Simulation summary

r2SCAN+rVV10 run on Ge2SbO6 (space group P-31m) finished: total magnetic moment per atom = 0.0 μ_B/atom
Boltzmann equation in r2SCAN+U run on tetragonal Li2PbNiO4 (space group P4122), temperature: 300 finished: mean fractional phonon linewidth ⟨Γ/ω⟩ at T = 300 K from r²SCAN+U = 27.6 %
r²SCAN run on orthorhombic Zn2AlO2N (space group Cmc21) finished: total magnetic moment per atom = 0.0 μ_B/atom
r2SCAN's bands fitted to HSE06's (with spin-orbit coupling) run on CdZn2Sb3 (space group P21/c), temperature: 600, bands: hse06, carriers: holes, doping: 19 finished: energy gap E_g of the band structure used, at the HSE06+SOC level = 0.68 eV
r²SCAN run on orthorhombic Hf3V (space group Cmcm) finished: largest local moment = 2.26 Bohr magnetons, net magnetization = 0.00 T, unsigned degree of spin polarisation at E_F = 0.00 %, min(E_non-FM) − E_FM = -43 meV per magnetic atom
r²SCAN run on Hg3CdO4 (space group I-42m), (110) surface finished: E_surf = 0.4 J m⁻²
HSE run on orthorhombic ZnGa2GeN4 (space group Pmn21) finished: computed minimum direct band gap = 3.24 eV, computed band gap in the presence of spin-orbit coupling = 3.24 eV, calculated density = 6.09 g/cm^3, E_hull (compound itself excluded from the hull) = -1 meV atom⁻¹; vs measured: ZnGa2GeN4 (alloy, P63mc): band gap 3.02 eV
r²SCAN run on monoclinic Ti6Sn7O26 (space group C2/c) finished: K_0 = 201 GPa
r2SCAN with the gap of HSE06, with independent particles run on Bi2GeS4 (space group Pnma) finished: 365 nm k value of the film = 1.84, film refractive index at 365 nm = 4.09
Boltzmann equation in the hybrid HSE06 run on monoclinic Ge2SiN4 (space group P21/m), temperature: 300 finished: average lattice thermal conductivity at 300 K from the Boltzmann transport equation (HSE06) = 80.10 W/m-K, phonon thermal conductivity κ_ph at 300 K in the direction of poorest heat conduction, calculated with HSE06 = 47.4 W/m-K, max-to-min anisotropy ratio of the phonon thermal conductivity at 300 K from HSE06 BTE calculations = 2.81, mean ratio of phonon linewidth to phonon frequency at 300 K from the Boltzmann equation with HSE06 force constants = 0.20 %, off-diagonal fraction κ_OD/κ_L at 300 K from phonon Boltzmann transport at the HSE06 level = 0.00 %
Boltzmann equation in PET-MAD, on a structure that the potential relaxed and DFT didn't run on monoclinic Ag2CdGeTe4 (space group Pc), temperature: 300 finished: Tr(κ_L)/3 at 300 K (BTE, ML interatomic potential) = 0.89 W/m-K, lattice thermal conductivity (LTC) along the highest-LTC direction, MLFF-based BTE, 300 K = 0.93 W/m-K, lattice contribution to the thermal conductivity at 300 K, minimized over direction (Boltzmann equation, ML interatomic potential) = 0.86 W/m-K, lattice thermal conductivity anisotropy ratio κ_max/κ_min at 300 K (BTE, machine-learned potential) = 1.08, average lattice thermal conductivity without isotope scattering at 300 K from the Boltzmann transport equation with a machine-learned interatomic potential = 0.89 W/m-K, avg. phonon linewidth/frequency (300 K, BTE, ML potential) = 5.20 %
GGA-PBEsol run on orthorhombic Li5Ge4 (space group Amm2) finished: E_f = -0.2 eV per atom